AsI6Li2Na (R3) was studied in r2SCAN+rVV10, where its convex hull distance ΔE_hull equals 40 meV/atom, its atomisation energy per atom equals 2.50 eV atom⁻¹, its mass per unit volume equals 4.46 g/cm³ and its E_form (SOC) equals -0.867 eV atom⁻¹.

calcium platinum rhodium oxide (Ca2PtRhO6) (C2/m) was studied in r2SCAN, where its modulus of rigidity (G) equals 79.1 GPa, its Young modulus equals 206 GPa, its Poisson's ratio equals 0.30, its mass per unit volume equals 7.00 g/cm³, its bulk modulus equals 171 GPa and its elastic anisotropy index Aᵁ equals 0.62.

intermetallic Y3RhAg (C2/m) was studied in r2SCAN, where its ρλ product along the least favorable axis equals 28.3 ×10⁻¹⁶ Ω m².

thallium plutonium zirconium sulfide (Tl4Pu3ZrS8) (R-3m) was studied in r2SCAN+rVV10, where its Pu spin moment magnitude (with SOC) equals 4.63 μB and its Zr spin moment magnitude (with SOC) equals 0.16 μB.

Within r2SCAN, YMgPt2Ga2 (P-3m1) is found to have a stiffness matrix element C11 of 218 GPa, a stiffness matrix element C12 of 123 GPa, a stiffness matrix element C13 of 77.5 GPa, a stiffness matrix element C33 of 112 GPa, a stiffness matrix element C44 of 32.2 GPa and a stiffness matrix element C14 of 7.7 GPa.

In experiments on C6H10N2Na2O10S2Zn (P21/c), the volume is 10.51 Å³/atom (296 K, diffraction). Within r2SCAN+rVV10, C6H10N2Na2O10S2Zn (P21/c) is found to have a cell volume per atom of 10 Å³/atom.

lead oxide (PbO) (Pmn21) was studied in r2SCAN+rVV10, where its Bader volume averaged over Pb sites equals 24.1 Å³ and its Bader volume averaged over O sites equals 13.5 Å³.

Within r2SCAN+rVV10, platinum telluride (PtTe5) (Cmmm) is found to have a ΔEf of -0.1 eV atom⁻¹.

Within HSE06, SrSiP2 (I-42d) is found to have a calculated band gap of 1.9 eV.

C11H10O4 (P-1) was studied in r2SCAN+rVV10, where its valence-band hole effective mass at an angle of 4° to a equals 3.2 m0 and its hole effective mass at 3° from the c axis equals 20 m0.

BaCu2Ga (R-3m) was studied in r2SCAN, where its stiffness matrix element C11 equals 128 GPa, its stiffness matrix element C12 equals 46.4 GPa, its stiffness matrix element C13 equals 18.3 GPa, its stiffness matrix element C33 equals 93.6 GPa, its stiffness matrix element C44 equals 8.3 GPa and its stiffness matrix element C14 equals -2.1 GPa.

intermetallic Y3Pt8Ag (R3m) was studied in r2SCAN, where its reflectance at 450 nm equals 61 %, its reflectance at 550 nm equals 59 %, its reflectance at 633 nm equals 52 % and its reflectance at 650 nm equals 51 %.

rubidium lanthanum plutonium chloride (RbLaPuCl6) (P-31c) was studied in r2SCAN+U, where its ΔEf equals -2.5 eV atom⁻¹.

calcium iridium oxide (Ca3IrO6) (R-3) was studied in r2SCAN, where its in-plane (ab) hole effective mass equals 8.0 m0 and its effective mass of holes in the c direction equals 7.8 m0.

RaBi2O4 (C2/m) was studied in r2SCAN+rVV10, where its EFG tensor eigenvalue Vzz for Ra equals 26.4 ×10²¹ V/m² and its EFG asymmetry parameter η at the Ra site equals 0.56.

Within r2SCAN, ScZr5N6 (C2/m) is found to have a Sc 3d PDOS per atom integrated over occupied states of 1.5, a scandium 3d band centre (filled states only, Fermi level at zero) of -4.27 eV, a Zr 4d PDOS per atom integrated over occupied states of 2.4, a zirconium 4d band centre (filled states only, Fermi level at zero) of -4.27 eV, a N 2p PDOS per atom integrated over occupied states of 4.2 and a nitrogen 2p band centre (filled states only, Fermi level at zero) of -5.14 eV.

Within r2SCAN+U+rVV10, Br7FeTe (P1) is found to have a convex hull distance ΔE_hull of 22 meV/atom, a mass per unit volume of 4.16 g/cm³ and an E_form (SOC) of -0.487 eV atom⁻¹.

intermetallic TiZnIn (P63/mmc) was studied in r2SCAN, where its calculated band gap equals 0.0 eV.

Within r2SCAN+U shifted to the HSE06 gap, Li3WO4 (P-1) is found to have a refractive index n at 13° from [010] (λ = 589 nm) of 2.07, an index of refraction at 589 nm for light polarized 31° from the c-axis of 2.35 and a refractive index at 589 nm in a direction 31° from the a axis of 2.94.

Within r2SCAN, lithium strontium copper arsenide (Li2SrCu2As2) (R-3m) is found to have an average Li Bader charge of 0.86 e, an average Sr Bader charge of 1.42 e, an average Cu Bader charge of -0.14 e and an average As Bader charge of -1.43 e.

Within r2SCAN, intermetallic MoNiRh2 (Pmmn) is found to have a cell volume per atom of 13 Å³/atom.

intermetallic Pd4AuSn (C2/m) was studied in r2SCAN, where its reflectance at 450 nm equals 52 %, its reflectance at 550 nm equals 58 %, its reflectance at 633 nm equals 62 % and its reflectance at 650 nm equals 63 %.

Zr2NiIr3Si4 (P-4m2) was studied in r2SCAN, where its Bader volume averaged over Zr sites equals 13.8 Å³, its Bader volume averaged over Ni sites equals 12.2 Å³, its Bader volume averaged over Ir sites equals 24.1 Å³ and its Bader volume averaged over Si sites equals 10.1 Å³.

Within r2SCAN, ZrSb2 (Pnnm) is found to have a ρλ product along the least favorable axis of 134 ×10⁻¹⁶ Ω m².